Mn2CoNi in Pmmm, orthorhombic by LDA → volume 9.9 Å³/atom
gallium antimonide, (110)-cut slab, ca. 13 Å thick, outermost antimony exchanged for phosphorus by GGA-PBE → mean distance to the nearest neighbour 2.554 Å, height between the outermost atoms 10.72 Å, distance from a replaced site to the nearest atom of the rest of the film 2.381 Å
Zn2Cd3S4Te in I-4m2, tetragonal by AM05 (remark: doubtful: the pseudopotential, basis or grid may have caused an error) → energy of mixing from Zn5S4Te and Cd5S4Te in the I-4m2 structure 5.375 meV/atom
zinc-blende GaP in F-43m, (110) surface, 11.6 Å film by GGA-PBE → ionization energy 5.36 eV; vs measured: ionisation energy = 6.01 eV ((110) face)